Formula  Space group  Case  Functional  Remark  Formation energy from the elements [eV per atom]  experiment
C15 Zn₂Hf  Fd3̄m  -  r2SCANh  -  -0.29  -
dicobalt boride  I4/mcm  -  MS2  -  -0.09  -
Cr2O3  R-3c  on the r2SCAN+U structure  RPA  from antiferromagnetic bcc Cr and O₂ molecules  -2.29  formation enthalpy = -1141 kJ/mol (rhombohedral, 298 K)
β′-AlTiNi₂  -  -  BEEF-vdW  -  -0.62  -
chromium(III) fluoride  R3̄c  -  optB88-vdW  -  -2.85  formation enthalpy = -1173 kJ/mol (298 K)
Tl2Ba2CaCu2O8  I4/mmm  -  vdW-DF-cx  -  -1.64  -
NiYC₂  Amm2  -  r2SCANh  -  -0.44  -
A15 niobium-tin  Pm3̄n  -  SCAN  -  -0.27  NbSn0.3333 (alloy, Pm-3n): formation enthalpy = -21.59 kJ/mol (298 K, Knudsen effusion mass spectrometry at high temperature)
Hg₃Tl₂Se₄  C2/c  -  r2SCAN+rVV10, corrected for spin-orbit coupling  -  -0.31  -
AgTi₂  I4/mmm  structure from r2SCAN relaxation  RPA  from hcp Ti  -0.06  formation enthalpy = -6.901 kJ/mol (powder, direct synthesis calorimetry)
chalcopyrite zinc silicon phosphide  I4̄2d  -  rev-vdW-DF2  -  -0.33  formation enthalpy = -123.9 kJ/mol
In₂Na₂GeS₆  Cc  -  optB86b-vdW  -  -0.79  -
B1 cadmium oxide  -  -  hybrid DFT (HSE06)  -  -1.04  formation enthalpy = -1.339 eV/atom (cubic, 298 K)
AlTa₄C₃ MAX phase  -  -  rVV10  -  -0.43  -
manganese sulfate  Cmcm  -  DFT (r2SCAN)  -  -1.70  formation enthalpy = -1065.3 kJ/mol (298 K)
TiBi₁₂O₂₀  I23  -  DFT (LDA)  -  -1.64  -